Computed values

DFT (PBEsol) run on Cd₃SnS₄ (Pm-3m) finished: volume = 20.4 Å³/atom
DFT (PBE) run on Ge₂SnTiO₆ (R3m) finished: elastic constant C13 = 59.21 GPa, elastic constant C33 = 140.2 GPa, elastic constant C44 = 27.13 GPa, Poisson's ratio (Hill average) = 0.353, longitudinal speed of sound in a polycrystal = 5.598 km/s, transverse speed of sound in a polycrystal = 2.671 km/s
DFT (PBE) run on LiScCoH₅ (P4/nmm), ε_biax = +1.5% in the (001) plane finished: theoretical smallest direct gap = 0.171 eV
LAK run on PbSi₅Ge₆ (Cm) (remark: doubtful) finished: mean electron mass = 0.30 m_e
rev-vdW-DF2 run on PtMoSe₃Te (P3m1) finished: energy of formation = -0.17 eV/atom
PBE+U run on Gd₄Ir₇Ga₆ (Im-3m) finished: largest spin moment on one atom = 6.890 μB
DFT (PBEsol) run on NaAlGe (P4/nmm) finished: density of states within about 0.2 eV of the Fermi level = 0.149 states/eV per atom
DFT-LDA run on ordered In₀.₂Ga₀.₈Sb (R3m), under uniaxial strain of -1.5% in the [0001] direction, other dimensions fixed finished: energy relative to the unstrained cell = 2.204 meV/atom, uniaxial stress, positive in tension = -1.586 GPa
DFT (PBE) run on BaSrTi₂O₆ (Fm-3m), ε_[001] = -1.6%, uniaxial finished: density = 5.510 g/cm³, mean distance to the nearest neighbour = 2.145 Å, shortest distance from O to its first shell of neighbours = 1.961 Å, longest distance from O to its first shell of neighbours = 2.001 Å, mean transverse strain = 0.421 %
PBEsol+D3(BJ) run on beta-SiC finished: volume = 10.2 Å³/atom; vs measured: volume 10.35 Å³/atom (diffraction)
EAM (force field) run on FePd₂PtNi₄ (P4mm), ε_[001] = +2.25%, uniaxial finished: volume = 12.4 Å³/atom
PBE+D3(BJ) run on SbVC₂ (R3m) (remark: without LO-TO splitting) finished: top optical phonon = 708 cm-1
DFT (PBEsol) run on AgLaO₂ (P6₃/mmc) (remark: without LO-TO splitting) finished: top optical phonon = 628 cm-1
GFN1-xTB (tight binding) run on In2Ga3AlN6 (P3m1) finished: bulk modulus = 90 GPa
r2SCAN meta-GGA run on Ga₄P₂AsSb (Amm2), ε_[100] = -1.5%, uniaxial finished: longest distance from Sb to its first shell of neighbours = 2.572 Å, mean transverse strain = 0.320 %
DFT (PBE) run on AlSb (F-43m) finished: volume = 30.3 Å³/atom; vs measured: volume 28.86 Å³/atom (diffraction)